Simulation summary

With PBEsol, we obtain for Ga$_2$NSb (R3m, no. 160) a V/N of 18.4 Å3/atom. Measurements on MnRb2Se2 (Ibam) find a volume of 33.13 Å³/atom (diffraction). With PBEsol, we obtain for MnRb$_2$Se$_2$ (Ibam, no. 72) a V/N of 31.7 Å3/atom. With PBE, we obtain for w-boron monoarsenide a frequency of the lowest Γ-point optical mode (negative values denote imaginary frequencies) of 133.8 cm-1. In the lab, unstrained TiZrBa2O6 (alloy, Pm-3m) shows a band gap of 3.3 eV (diffuse reflectance). Calculations on TiZrBa$_2$O$_6$ (P4/mmm, no. 123) (+1% equibiaxial strain in (110)) with PBEsol yield a calculated band gap of 2.19 eV. With PBE+U, we obtain for BiCoMg$_2$O$_6$ (Cmcm, no. 63) a formation energy per atom of -1.90 eV/atom. With PBEsol, we obtain for GaInP$_2$ (P3m1, no. 156) a calculated density of 4.517 g/cm³, an average nearest-neighbour interatomic distance of 2.405 Å, a unit-cell parameter a of 3.985 Å, a c-axis lattice parameter of 6.591 Å and a ⟨d$_{NN}$⟩ (P site, 4-fold coordination) of 2.452 Å. With r²SCAN+rVV10, we obtain for NbWS2Te2 (P-6m2) (+0.75% shear strain between [11-20] and [0001]) an average nearest-neighbour interatomic distance of 2.617 Å, a minimum first-shell distance around S of 2.447 Å and a longest S bond length in the first coordination shell of 2.448 Å. Calculations on Zn$_3$MgO$_4$ (P3m1, no. 156) with RPBE (remark: doubtful: the differences between the cells may be largely numerical noise or rounding) yield a reciprocal of the direction-averaged inverse hole effective mass of 0.876 m0.